Within DFT-r2SCAN, VCr2O6 (space group P-421m) is found to have an electronic DOS in a window of about ±0.4 eV centered on the Fermi energy of 0.241 states/eV per atom, a spin polarization near E$_F$ of 96.25 % and a largest local magnetic moment (spin contribution) of 2.462 Bohr magnetons.

HfAl$_2$SnO$_6$ (space group #123) was studied in DFT-r2SCAN, where its electron effective mass m* equals 0.54 m_e.

ZnSnTe$_2$ (space group #140) was studied in DFT-r2SCAN, where its electronic DOS in a window of about ±0.4 eV centered on the Fermi energy equals 0.415 states/eV per atom.

Within PET-OMat-S+D3(BJ) (machine-learned potential), ZnCd$_6$STe$_6$ (space group #8) is found to have a wavenumber of the lowest-lying optical phonon at the Brillouin zone centre (negative if imaginary) of 26.44 cm^-1.

In$_4$PSb$_3$ (space group #25) (under uniaxial strain of +2.4% in the [001] direction) was studied in MACE-MPA-0 (machine-learned potential), where its strain energy per atom equals 1.757 meV atom⁻¹ and its σ$_{uniaxial}$ (tensile > 0) equals 0.721 GPa.

Zn$_2$Ni$_5$Fe$_3$ (space group #123) (-0.75% (001) biaxial strain) was studied in PET-OMat-S (machine-learned potential), where its strain energy per atom equals 0.669 meV atom⁻¹ and its ⟨σ$_∥$⟩ (tension positive) equals -1.253 GPa.

Ga$_2$O$_3$ (space group #9) was studied in HSE06@PBE, where its calculated smallest valence-to-conduction band gap at the same k-point equals 4.478 eV. In the lab, Ga2O3 (β, C2/m) shows a smallest direct gap of 4.9 eV (ARPES).

SrPBr (space group #107) was studied in DFT-PBEsol, where its density ρ equals 3.633 g/cc, its ⟨d$_{NN}$⟩ equals 2.622 angstrom, its lattice constant a equals 4.182 angstrom, its lattice constant c equals 10.37 angstrom and its mean radius of the first coordination shell around the bromine site equals 2.423 angstrom.

GeSi$_2$O$_6$ (space group #21) was studied in PBE0@PBE, where its calculated smallest valence-to-conduction band gap at the same k-point equals 7.203 eV.

Within DFT-PBE, CuPdCo (space group #156) is found to have a density ρ of 9.774 g/cc, a ⟨d$_{NN}$⟩ of 2.564 angstrom, a lattice constant a of 2.656 angstrom, a lattice constant c of 6.364 angstrom and an average distance from the Cu site to its 12 nearest neighbors of 2.634 angstrom.

HfSrO$_3$ (space group #74) was studied in HSE06@PBE, where its calculated smallest valence-to-conduction band gap at the same k-point equals 5.874 eV. In experiments on HfSrO3 (Pnma), the band gap is 6.1 eV (film, spectroscopic ellipsometry).

Within DFT-PBEsol, TaW2MoP4 (space group Cm) (+0.8% biaxial strain in the (001) plane) is found to have a maximum distance from W to its first-shell neighbors of 2.493 angstrom and an ε$_⊥$ (normal to the (001) plane) of -0.567 %.

Within DFT-PBEsol, orthorhombic perovskite TiBaO$_3$ (+2% (001) biaxial strain) is found to have a wavenumber of the lowest-lying optical phonon at the Brillouin zone centre (negative if imaginary) of -201.6 cm^-1, an average electronic part of the relative permittivity of 6.059 and a n$_∞$ (orientational average) of 2.462. In the lab, unstrained TiBaO3 (orthorhombic, Amm2) shows a refractive index of 2.395 (at 589 nm, least principal value). In the lab, unstrained TiBaO3 (tetragonal perovskite, P4mm) shows an electronic permittivity of 5.3 (single crystal, ellipsometry).

Within SevenNet-l3i5+D3(BJ) (machine-learned potential), BiSbSe$_3$ (space group #160) is found to have an elastic stiffness coefficient c$_{44}$ of 23.92 GPa.

An atomically thin sheet of GaTlSeTe was studied in rSCAN (remark: doubtful), where its electron affinity equals 3.75 eV.

Within SevenNet-0 (machine-learned potential), GeSi$_2$N$_4$ (space group #11) (+1% (001) biaxial strain) is found to have a strain energy per atom of 2.553 meV atom⁻¹ and a ⟨σ$_∥$⟩ (tension positive) of 3.614 GPa.

Ge$_7$Si$_3$ (space group #160) (P = 1 GPa) was studied in DFT (LDA), where its V/N equals 20.8 A^3/atom.

Within CHGNet 0.3.0 (machine-learned potential), Zn$_3$HgS$_4$ (space group #115) (+2.4% (001) biaxial strain) is found to have a wavenumber of the lowest-lying optical phonon at the Brillouin zone centre (negative if imaginary) of 44.05 cm^-1.

Within DFT-PBE, AlNbTiC (space group #164) (under uniaxial strain of +3.6% in the [0001] direction) is found to have an electronic DOS in a window of about ±0.2 eV centered on the Fermi energy of 0.309 states/eV per atom, a strain energy per atom of 13.54 meV atom⁻¹ and a σ$_{uniaxial}$ (tensile > 0) of 8.430 GPa.

Within DFT-PBE, Nb$_2$Se$_3$ (space group #11) (under uniaxial strain of -1.2% in the [100] direction) is found to have a calculated electronic band gap of 0.00 eV. Measurements on unstrained Nb2Se3 (P21/m) find a band gap of 0 eV (a metal, no gap).

Within GLLB-SC, Zn$_2$SSe (space group #115) ((001) plane strained biaxially by +1.5%, remaining dimensions unchanged) is found to have an electron effective mass m* of 0.15 m_e.

Within RPBE, CdMnTe$_2$ (space group #164) is found to have a magnetization M of 1.24 μB/atom.

Ga2PSb (space group R3m) was studied in DFT-r2SCAN, where its lattice constant a equals 4.099 angstrom, its lattice constant c equals 20.16 angstrom, its density ρ equals 4.963 g/cc and its ⟨d$_{NN}$⟩ equals 2.438 angstrom.

rutile TiO2 (space group P42/mnm) (+4.5% uniaxial strain along [110], other dimensions held) was studied in DFT-PBEsol, where its strain energy per atom equals 25.91 meV atom⁻¹ and its σ$_{uniaxial}$ (tensile > 0) equals 17.06 GPa.

beta-Co (nonmagnetic calculation) was studied in DFT-PBEsol (remark: doubtful), where its energy relative to the ferromagnetically initialized state equals 126.8 meV per Co atom.

wurtzite InN (space group #186) was studied in DFT-HSE06, where its calculated smallest valence-to-conduction band gap at the same k-point equals 0.661 eV. Experiment gives it a band gap of 0.7 eV (photoluminescence).

GeSb2S4 (space group I-4m2) was studied in RPBE, where its V/N equals 24.8 A^3/atom.

AgNi (space group #187) was studied in PET-OMat-S (machine-learned potential), where its V/N equals 14.3 A^3/atom.

zinc-blende AlP (-0.8% (001) biaxial strain) was studied in PBE+D3(BJ), where its V/N equals 20.1 A^3/atom.

SnSiC2 (space group P-6m2) was studied in GW (G₀W₀@PBE), where its calculated electronic band gap equals 0.91 eV.

PdCo$_2$ (space group #164) (-0.75% (0001) biaxial strain) was studied in DFT (LDA), where its lattice constant a equals 2.545 angstrom, its lattice constant c equals 6.173 angstrom, its density ρ equals 10.76 g/cc, its ⟨d$_{NN}$⟩ equals 2.425 angstrom, its d$_{min}$(Pd–first shell) equals 2.545 angstrom and its maximum distance from Pd to its first-shell neighbors equals 2.612 angstrom.

Within DFT-PBE, Al$_9$CuAg$_2$ (space group #123) is found to have a V/N of 16.3 A^3/atom.